cubic PtGaGe in F4̄3m, no. 216 by anisotropic Eliashberg theory in PBEsol → superconducting critical temperature Tc (anisotropic Migdal–Eliashberg) 1.4 K
rhombohedral Ac₂BiPo in R3̄m, no. 166 by anisotropic Eliashberg theory in PBEsol → superconducting critical temperature Tc (anisotropic Migdal–Eliashberg) 0.0 K
hexagonal SrAlSn in P6₃mc, no. 186 by anisotropic Eliashberg theory in PBEsol → superconducting critical temperature Tc (anisotropic Migdal–Eliashberg) 1.2 K
trigonal Ti₃NbAu₂C₂ in P3m1, no. 156 by anisotropic Eliashberg theory in PBEsol → superconducting critical temperature Tc (anisotropic Migdal–Eliashberg) 2.2 K
cubic BaIrAs in P2₁3, no. 198 by anisotropic Eliashberg theory in PBEsol → superconducting critical temperature Tc (anisotropic Migdal–Eliashberg) 0.0 K
tetragonal Rh₂Pd₂Be₃Al in P4/mmm, no. 123 by anisotropic Eliashberg theory in PBEsol → superconducting critical temperature Tc (anisotropic Migdal–Eliashberg) 0.0 K
hexagonal CuTiS₂ in P6₃mc, no. 186 by anisotropic Eliashberg theory in PBEsol → superconducting critical temperature Tc (anisotropic Migdal–Eliashberg) 5.1 K
cubic Li₂ScIn in Fm3̄m, no. 225 by anisotropic Eliashberg theory in PBEsol → superconducting critical temperature Tc (anisotropic Migdal–Eliashberg) 0.0 K
hexagonal KRh₆Sb₄ in P6̄m2, no. 187 by anisotropic Eliashberg theory in PBEsol → superconducting critical temperature Tc (anisotropic Migdal–Eliashberg) 0.1 K
SrBeGe in P63/mmc by anisotropic Eliashberg theory in PBEsol → superconducting critical temperature Tc (anisotropic Migdal–Eliashberg) 0.1 K
trigonal SrMo₂N₂ in P3̄m1, no. 164 by anisotropic Eliashberg theory in PBEsol → superconducting critical temperature Tc (anisotropic Migdal–Eliashberg) 0.3 K
rhombohedral Ba₂Cu₂Se in R3̄m, no. 166 by anisotropic Eliashberg theory in PBEsol → superconducting critical temperature Tc (anisotropic Migdal–Eliashberg) 0.0 K
rhombohedral Li₂CuAl in R3̄m, no. 166 by anisotropic Eliashberg theory in PBEsol → superconducting critical temperature Tc (anisotropic Migdal–Eliashberg) 0.0 K
tetragonal NaRa₇Pt in I4mm, no. 107 by anisotropic Eliashberg theory in PBEsol → superconducting critical temperature Tc (anisotropic Migdal–Eliashberg) 0.0 K
full-Heusler LiIrGa₂ by anisotropic Eliashberg theory in PBEsol → superconducting critical temperature Tc (anisotropic Migdal–Eliashberg) 3.9 K; vs measured: superconducting temperature = 2.94 K (by heat capacity, on a polycrystal)
cubic ZrAu₂Cd in Fm3̄m, no. 225 by anisotropic Eliashberg theory in PBEsol → superconducting critical temperature Tc (anisotropic Migdal–Eliashberg) 0.5 K
rhombohedral V₃Re₃OsSi in R3̄m, no. 166 by anisotropic Eliashberg theory in PBEsol → superconducting critical temperature Tc (anisotropic Migdal–Eliashberg) 0.0 K
cubic Zr₃CdN in Pm3̄m, no. 221 by anisotropic Eliashberg theory in PBEsol → superconducting critical temperature Tc (anisotropic Migdal–Eliashberg) 0.3 K
orthorhombic Ca₂InN in Cmcm, no. 63 by anisotropic Eliashberg theory in PBEsol → superconducting critical temperature Tc (anisotropic Migdal–Eliashberg) 2.6 K; vs measured: superconducting temperature = 0.6 K (from the heat capacity's jump, on a polycrystal)
hexagonal BaAgAu in P6̄m2, no. 187 by anisotropic Eliashberg theory in PBEsol → superconducting critical temperature Tc (anisotropic Migdal–Eliashberg) 0.0 K
tetragonal LaRhIn₅ in P4/mmm, no. 123 by anisotropic Eliashberg theory in PBEsol → superconducting critical temperature Tc (anisotropic Migdal–Eliashberg) 0.0 K
cubic Mo₃Tc in Fm3̄m, no. 225 by anisotropic Eliashberg theory in PBEsol → superconducting critical temperature Tc (anisotropic Migdal–Eliashberg) 20.6 K; vs measured: Mo3Tc (phase not stated): superconducting temperature = 15 K
SrTl in Pm-3m by anisotropic Eliashberg theory in PBEsol → superconducting critical temperature Tc (anisotropic Migdal–Eliashberg) 1.0 K
hexagonal Sc₂GeB₂ in P6̄m2, no. 187 by anisotropic Eliashberg theory in PBEsol → superconducting critical temperature Tc (anisotropic Migdal–Eliashberg) 6.8 K
orthorhombic CaAg in Cmcm, no. 63 by anisotropic Eliashberg theory in PBEsol → superconducting critical temperature Tc (anisotropic Migdal–Eliashberg) 0.0 K
orthorhombic NaBa₂O in Cmme, no. 67 by anisotropic Eliashberg theory in PBEsol → superconducting critical temperature Tc (anisotropic Migdal–Eliashberg) 0.0 K
SnTaS2 in P-6m2 by anisotropic Eliashberg theory in PBEsol → superconducting critical temperature Tc (anisotropic Migdal–Eliashberg) 1.0 K; vs measured: SnTaS2 (P63/mmc): superconducting temperature = 2.95 K
cubic TaH₂ in Fm3̄m, no. 225 by anisotropic Eliashberg theory in PBEsol → superconducting critical temperature Tc (anisotropic Migdal–Eliashberg) 5.1 K
tetragonal BaPd₂P₂ in P4/mmm, no. 123 by anisotropic Eliashberg theory in PBEsol → superconducting critical temperature Tc (anisotropic Migdal–Eliashberg) 0.2 K
tetragonal Sc₂Os in I4/mmm, no. 139 by anisotropic Eliashberg theory in PBEsol → superconducting critical temperature Tc (anisotropic Migdal–Eliashberg) 0.0 K
Th2CN in R-3m by anisotropic Eliashberg theory in PBEsol → superconducting critical temperature Tc (anisotropic Migdal–Eliashberg) 2.7 K
C11b NbSi₂ in I4/mmm, no. 139 by anisotropic Eliashberg theory in PBEsol → superconducting critical temperature Tc (anisotropic Migdal–Eliashberg) 0.0 K; vs measured: NbSi2 (P6222): superconducting temperature = 0.13 K